Simulation summary

formula	symmetry	system	theory	remark	average volume per atom [Å³ per atom]	experimental value
AlB2-type TiB2	P6/mmm	+1.2% uniaxial strain along [11-20]	PET-OMat-S (machine-learned potential)	-	9	unstrained TiB2 (P6/mmm): volume = 8.59 Å³/atom (diffraction)
Ru6Al5Si	Cmmm, No. 65	-	SevenNet-l3i5 (machine-learned potential)	-	13	-
BaAgCuSe2	Cmme, No. 67	-	SevenNet-l3i5+D3(BJ) (machine-learned potential)	-	24	-
CuAuInSn2	P3m1, No. 156	-	LDA	-	21	-
Li2SiO3	Cmc2_1, No. 36	uniaxial [010] strain of +3.6%	PBEsol	-	10	unstrained Li2SiO3 (Cmc21): volume = 9.83 Å³/atom (298 K, diffraction)
KBiSTe	R3m, No. 160	R3m configuration, 50% heteroatomic pairs	HSE06	-	32	-
In4Ga3AlAs8	P-4m2	-3% uniaxial strain along [110]	PBEsol	-	25	-
TiCo2Al5	P2/m, No. 10	-	MACE-MPA-0 (machine-learned potential)	-	14	-
HfTe	P4/nmm, No. 129	+3.6% (001) biaxial strain	rVV10	-	27	-
Ti2SnPtTe8	P2/m, No. 10	-	rev-vdW-DF2	-	28	-
Ca3Mg	Cmcm	-	PBEsol	-	36	-
GdSH	P4/nmm, No. 129	-	r2SCAN	-	16	-
Sr2LaTaO6	C2/m, No. 12	-3% (001) biaxial strain	HSE06	-	15	-
Ga3Al2P2Sb3	I-4m2, No. 119	-	PBEsol	-	25	-
Bi2SbGaS6	R3m, No. 160	under 1.5 GPa pressure	r2SCAN+D3(BJ)	-	23	-
Li2PbSnS2Se2	C2, No. 5	-	PBEsol	-	23	-
Sc3HfCo4	Pmmm, No. 47	-0.75% (001) biaxial strain	MACE-MPA-0 (machine-learned potential)	-	15	-
RbNaBa2P2	P-4m2, No. 115	-	PET-OMat-S (machine-learned potential)	-	37	-
Cs2SH2Br4	I4/mmm	-	r2SCAN	-	33	-
wurtsalt ZnZrN2	P3m1	-	BLYP	-	13	-
LaZnPS	R-3m, No. 166	-	PBEsol	-	22	-
Lu4Sc2IrO12	P1, No. 1	-	r2SCAN	-	12	-
Sr5Pd	P4/mmm, No. 123	-	HSE06	-	45	-
SmNiSi	I4_1md, No. 109	-	HISS	-	19	-
ScYO3	R-3, No. 148	-	MACE-MPA-0 (machine-learned potential)	-	15	-
ZnSnH6	R-3	-	PET-MAD-S 1.6 (machine-learned potential)	doubtful	12	-
WFe2Ni	P4/mmm, No. 123	-1.6% (001) biaxial strain	PBEsol	-	11	-
PtMnO2	R-3m, No. 166	-	PBEsol	doubtful	10	-
FrCrS2	R-3m, No. 166	↑↑ spin arrangement	BLYP+U	-	27	-
ZrMnGe	P-62m, No. 189	↑↑ spin arrangement	r2SCAN	-	17	-
Hg2Be2SeTe3	P3m1, No. 156	+2.4% (10-10) biaxial strain	r2SCAN-L	-	28	-
LaNiRuIn2	P4/nmm	-	PET-OMat-S (machine-learned potential)	-	22	-